At the PBE+D3(BJ) level, a 2D sheet of BiSb₃SeTe₅ (Cm, monoclinic) (2-layer stack) shows a conduction band minimum below the vacuum level of 4.4 eV. At the PET-OMat-S (machine-learned potential) level, the neutral tin vacancy (site 3 of 4) in ordered Sn₀.₂₅Ge₀.₁₂₅Si₀.₆₂₅ (Cm, monoclinic) (48-atom supercell, referenced to the pure elements) shows a defect formation energy of 2.4 eV. At the PBE level, AlB₃N₄ (112̄0) (P3m1, trigonal) (5.4 Å thick) shows a conduction band minimum below the vacuum level of 3.0 eV. At the LDA level, CsRbCd₂F₆ (Fm3̄m, cubic) shows an electron effective mass m* of 0.40 m_0. At the MACE-MPA-0 (machine-learned potential) level, PTaO2Se2 (Pm) shows a volume per atom of 22 A^3/atom. According to PET-OMAD-S+D3(BJ) (machine-learned potential), cadmium(II) telluride (110) (6.9 Å thick) has a γ_surf of 0.5 J/m2. At the PBEsol level, ordered Pt₂Ge₀.₅Si₀.₅ (C2/m, monoclinic) shows a wavenumber of the lowest-lying optical phonon at the Brillouin zone centre (negative if imaginary) of 51.95 1/cm. At the PBEsol level, Sn₅SiGe₆ (P3m1, trigonal) shows a unit-cell edge length a of 4.223 Å and a c lattice constant of 21.18 Å. According to PBE+D4, neutral antisite mercury on the bismuth sublattice in K₂Hg₂BiSb (P6̄m2, hexagonal) (24-atom supercell, referenced to the pure elements) (remark: doubtful: it includes the strain energy of another functional's geometry) has a defect formation energy of 0.1 eV. According to HSE06@PBE, the (110) surface of zinc-blende SiGe (F-43m) (11.8 Å film, hydrogen-capped) has an ionization energy of 4.8 eV. At the PBEsol level, calcium magnesium silicide (001) (Pnma, orthorhombic) (8.2 Å thick) shows a computed band gap Eg of 0.2 eV. Measurements on bulk CaMgSi (Pnma) find a band gap of 0.26 eV (photoemission). At the PBEsol level, wolfram (111) (10.9 Å thick) shows a DOS within ~0.2 eV of EF of 0.471 states/eV per atom. According to PBE+rVV10L, D022 VPd₃ (100) (I4/mmm, tetragonal) (5.7 Å thick) has an electron work function of 4.7 eV. At the MACE-MPA-0+D3(BJ) (machine-learned potential) level, MgSn3O4 (Amm2) shows an enthalpy of formation of -1.7 eV atom⁻¹. According to PBE, Pd (Fm-3m) has a bulk modulus K of 166 GPa. Measurements on it find a bulk modulus of 193 GPa (compressibility). At the PBEsol level, RuCu2Al6 (P-3m1) shows a DOS within ~0.4 eV of EF of 0.382 states/eV per atom. At the r2SCAN+D3(BJ)-ATM level, Na₂LiRh₃O₆ (010) (C2/m, monoclinic) (4.7 Å thick) shows a γ_surf of 2.3 J/m2. At the HSE06 level, MgZn₂O₃ (010) (Imm2, orthorhombic) (19.6 Å thick) shows a computed band gap Eg of 3.1 eV. When MgZn2O3 (alloy, P63mc) is measured, the band gap is 3.99 eV (film, optical transmission). At the PET-OMAD-S (machine-learned potential) level, the (11-20) surface of GePb3C3Sn (P3m1) (3.9 Å film) shows a γ_surf of 0.8 J/m2. According to r2SCAN+D4, substitutional indium on the zinc site in a sheet of zinc gallium sulfide (1/4 substitution) has an electron work function of 3.5 eV. According to PBEsol, substitutional bromine on the sulfur site in MgCdSSe (R3m, rhombohedral) (1/7 substitution) has an energy of substitution of 0.9 eV. According to PBE, NiAs2 (Fm-3m) has a VRH Poisson's ratio of 0.382, a longitudinal wave speed cL in a polycrystal of 4.696 km/s, a polycrystalline transverse sound velocity of 2.051 km/s and a Debye temperature derived from elastic moduli of 269.2 K. At the PBE level, SrCa3Hg2Sn2 (P-4m2) shows a VRH shear modulus G of 26.36 GPa, an E_VRH of 63.31 GPa, a max. Γ phonon freq. (computed cell) of 175.6 1/cm, a formation energy referenced to the Fm3̄m phases of Sr₂HgSn and Ca₂HgSn of 6.282 meV atom⁻¹, a VRH Poisson's ratio of 0.201 and a longitudinal wave speed cL in a polycrystal of 3.448 km/s. At the PET-OMAD-S+D3(BJ) (machine-learned potential) level, MgCd₂ZnS₄ (010) (Cm, monoclinic) (4.0 Å thick) shows a γ_surf of 0.6 J/m2. According to PBE+D4, gallium(III) nitride (101̄0) (8.3 Å thick) (remark: doubtful: it includes the strain energy of another functional's geometry) has a γ_surf of 2.1 J/m2. At the PBEsol level, ordered Ga₁.₅Al₀.₅O₃ (R3, rhombohedral) shows a volume per atom of 9 A^3/atom. At the PBE level, ordered ZnS₀.₅Te₀.₅ (112̄0) (R3m, rhombohedral) (8.1 Å thick) (remark: doubtful: it includes the strain energy of another functional's geometry) shows a γ_surf of 0.2 J/m2. At the PBE level, neutral antisite tantalum on the niobium sublattice in TaNbC (P3m1, trigonal) (27 atoms/cell) shows an average outward movement of the atoms coordinating the defect site of -0.007 Å and a largest displacement of a host atom of 0.007 Å. At the PBE+D3(BJ) level, ordered Sn₀.₅Si₀.₅O₂ (C2, monoclinic) shows an electron effective mass m* of 0.64 m_0. At the HSE06@PBE level, zinc(II) oxide (101̄0) (11.2 Å thick) shows a computed band gap Eg of 2.6 eV. Measurements on bulk ZnO (wurtzite, P63mc) find a band gap of 3.2 eV. At the PBE+D3(BJ) level, neutral antisite aluminum on the magnesium sublattice in magnesium thioaluminate (Fd3̄m, cubic) (28-atom supercell, referenced to the pure elements) (remark: doubtful: it includes the strain energy of another functional's geometry) shows a defect formation energy of 2.0 eV. According to LDA, C38-type manganese aluminum germanide has a magnetic moment per atom of 0.6 Bohr magnetons per atom. As measured, it has a saturation moment per atom of 0.567 μB (Cu2Sb type).